| Compound | Symmetry | expt. | Functional | Remark | Volume [Å³/atom] |
|---|---|---|---|---|---|
| orthorhombic SeSn | Pnma | SeSn (Fm-3m): volume = 27.27 Å³/atom (diffraction) | rev-vdW-DF2 | - | 27.2 |
| α-Sc | - | volume = 24.97 Å³/atom (diffraction) | PET-OMat-S (machine-learned potential) | - | 24.7 |
| wurtzite AlN | - | volume = 10.43 Å³/atom (diffraction) | PBEsol | - | 10.5 |
| Cs4Hg2TeS3 | Pm | - | PET-MAD-S 1.6 (machine-learned potential) | - | 40.2 |
| Ga6AlInP8 | Pm | - | PBE | - | 21.5 |
| ordered Mg0.75Zn0.25O | Pm-3m | - | PBEsol | - | 9.4 |
| Al2GaP3 | P3m1 | - | PET-OMat-S (machine-learned potential) | - | 20.9 |
| MgNi2O4 | I41/a | - | LDA | doubtful | 9.6 |
| CGeSi4 | C2221 | - | GFN1-xTB (tight binding) | - | 17.8 |
| ordered MgSe0.5S0.5 | P4/mmm | - | PBE | - | 19.4 |
| ordered RuGe0.5Si0.5 | P21 | - | PBEsol | - | 13.5 |
| hexagonal CaLi2 | - | volume = 28.97 Å³/atom (diffraction) | PET-MAD-S 1.6 (machine-learned potential) | - | 28.5 |
| ordered ZnSe0.5Te0.5 | P3m1 | - | Stillinger-Weber (force field) | - | 25.6 |
| Y3CdAlS7 | P63 | - | PBEsol | - | 20.4 |
| AuGaLi | F-43m | - | PET-MAD-S 1.6 (machine-learned potential) | - | 18.5 |
| ordered Si0.75Ge0.25O2 | P-4m2 | - | rigid-ion Morse (force field) | - | 17.9 |
| Al2CuNi | P4/mmm | - | PBE | - | 12.7 |
| CoFe | Imma | CoFe (Pm-3m): volume = 11.66 Å³/atom (diffraction) | PBEsol | - | 11.0 |
| ordered Ga0.25Al0.75P0.25Sb0.5As0.25 | Pm | - | PBE | - | 26.0 |
| Ge2NiPt3Si2 | Pm | - | PBE | - | 15.4 |
| MgO3Si | C2/m | MgO3Si (Pbca): volume = 10.41 Å³/atom (diffraction) | r²SCAN | - | 10.0 |
| ordered InSe0.25S0.75 | R3m | - | r2SCAN+rVV10 | - | 27.1 |
| AlInGa2P3As | Pm | - | GFN1-xTB (tight binding) | - | 23.0 |
| Sb2SeTe2 | R3m | Sb2SeTe2 (R-3m): volume = 30.32 Å³/atom (302 K, diffraction) | PBE+D3(BJ) | - | 29.5 |